{"compound": "PtMn", "space_group": "#123", "lab value": "a = 2.726, c = 3.712 Å (diffraction)", "method": "DFT-PBEsol", "remark": "not the ground state", "lattice constant a [Å]": 2.865, "lattice constant c [Å]": 3.508}
{"compound": "Hf5ZrC2N4", "space_group": "Cmmm", "method": "PET-MAD-S 1.6 (machine-learned potential)", "formation energy [eV per atom]": -1.70}
{"compound": "Ga2TeSe", "space_group": "#164", "method": "PBE+D3(BJ)", "lattice constant a [Å]": 3.934, "lattice constant c [Å]": 16.26}
{"compound": "rocksalt TiN", "system": "neutral nitrogen vacancy (V(N)), 54-atom cell, Ti-rich", "method": "DFT (LDA)", "formation energy [eV]": -1.00}